Calculated properties

HgTe6 [C2]; r²SCAN+rVV10; largest principal value of the r2SCAN BTE lattice thermal conductivity tensor at 300 K: 0.69 W/m·K
CoBaNa2O4 [I-42m, #121]; r²SCAN+U; shear elastic modulus: 26 GPa; Young's modulus of elasticity: 71 GPa
Cd5P2I4 [Cm, #8]; r²SCAN+rVV10; heat of formation: -0.45 eV/atom
Cu2LaO4 [C2/m, #12]; r2SCAN; incompressibility: 87 GPa
aluminum sulfide [I4_1/amd, #141]; r2SCAN; mean atomic volume: 18.6 Å^3/atom
Cs3KNa2Y2O2F10 [C2/c, #15]; r²SCAN+rVV10; mean atomic volume: 18.2 Å^3/atom
Rh2NiY3 [P-3m1, #164], spin-orbit: if heavy; r2SCAN; ρ_ph(300 K) along the best-conducting direction (r2SCAN, SOC-corrected where applicable): 8.07 micro-ohm cm; resistivity along the most resistive direction divided by that along the least resistive (r²SCAN, any spin-orbit correction included): 1.03; ρ_ph(77 K) from Ziman's formula (r2SCAN, with any SOC correction): 1.59 micro-ohm cm; d ln ρ_e-ph/dT at T = 300 K (r2SCAN, SOC-corrected where applicable): 0.348 % per K; Drude relaxation time at 300 K (r2SCAN, with any spin-orbit correction): 21.7 fs; Drude plasma energy at the r2SCAN level, with any correction for the spin-orbit interaction: 5.27 eV
Bi4Cu3La3 [I-43d, #220]; HSE06; calculated minimum direct band gap: 0.60 eV
PdTe3 [R-3m, #166]; r²SCAN+rVV10; net magnetization: 0.00 Bohr magnetons per atom
K3CuCd2O4 [P21/c], temperature: 300; Boltzmann equation in PET-MAD, on a structure that the potential relaxed and DFT didn't; proportion of lattice thermal conductivity due to interband phonon tunnelling at 300 K (Boltzmann transport, machine-learned interatomic potential): 29.54 %; four-phonon scattering rate normalized to the total rate for heat-carrying phonons at 300 K (BTE with MLP force constants): 14.3 %; phonon mean free path at 50% cumulative lattice thermal conductivity at 300 K (BTE, machine-learning potential): 6.8 nm; lattice thermal conductivity along the a axis at 300 K from the Boltzmann transport equation with a machine learning interatomic potential: 1.02 W/m·K; κ_ph,b (300 K, MLIP + BTE): 0.88 W/m·K; c-axis lattice thermal conductivity at 300 K from the Boltzmann transport equation with a machine-learned potential: 1.25 W/m·K
Ga2BaLiNaO2N2 [P2/m, #10]; LDA; heat of formation: -1.53 eV/atom
RuScNOF6 [Ima2, #46]; optB86b-vdW; heat of formation: -2.41 eV/atom
Pd3K2Te4 [Fddd, #70]; HSE06; net magnetization: 0.00 Bohr magnetons per atom
Bi12Ir15Sb5S16 [R3]; r²SCAN+rVV10 with the gap of HSE06, with independent particles; thin-film extinction coefficient (k) at λ = 248 nm: 2.64; 248 nm refractive index (RI) of the film: 2.89
MgZn4O5 [I-4]; r2SCAN; net magnetization: 0.00 Bohr magnetons per atom
Al2BeSiN4 [I-4, #82], temperature: 300, grain: 20; r²SCAN+rVV10; largest principal value of the r2SCAN BTE lattice thermal conductivity tensor at 300 K: 142.21 W/m·K; κ_L (avg., isotopically pure, 300 K, r2SCAN-BTE): 139.59 W/m·K; four-phonon contribution to the total scattering rate of heat-carrying phonons at 300 K (BTE, r2SCAN): 1.6 %; Λ_50 at 300 K (phonon BTE, r2SCAN): 188.8 nm; r2SCAN phonon thermal conductivity in the a direction at 300 K from Boltzmann transport theory: 142.21 W/m·K; component of the lattice thermal conductivity tensor along b at 300 K (DFT-r2SCAN, BTE): 142.21 W/m·K
In3Rh3Ge4 [Im-3m, #229], spin-orbit: if heavy; phonons alone in r²SCAN, at 300 K; phonon contribution to the electrical resistivity at 300 K: 33.91 micro-ohm cm; r2SCAN electron mean free path at 300 K, including any spin-orbit correction: 8.0 nm
PdLu2Si3 [C222_1, #20]; r2SCAN; net magnetization: 0.00 Bohr magnetons per atom
Na2PbNiO4 [C2/c]; r²SCAN+U; site magnetic moment (max.): 1.68 μ_B; magnetization: 0.00 T; FM stabilisation energy against the most favourable competing order: -1 meV per magnetic atom
Na2Hf3O6(O2) [P21/m]; r²SCAN0; calculated band-gap energy: 5.78 eV
trifluorosulfonium tetrafluoroborate [R3m, #160]; r²SCAN+rVV10; mean atomic volume: 14.0 Å^3/atom; vs expt.: (SF3)(BF4) (Pnma): volume = 13.77 Å³/atom (diffraction)
Sr3W2O3N4 [Fmm2]; HSE06; calculated band-gap energy: 1.74 eV
η-manganese(II) nitride; r2SCAN; density ρ: 6.05 g/cm^3; ΔE vs. competing phases: -57 meV atom⁻¹; cohesive energy E_c: 4.44 eV/atom; electronic DOS g(E_F): 0.28 per eV per atom
Al2PdAgO4 [R-3m, #166]; r²SCAN, for the best-conducting or the mean polarisation (remark: above a zero of ε1 at 1.45 eV that is too damped to count); lowest plasmon excitation energy (polarization-averaged or polarized along the best-conducting direction): 5.25 eV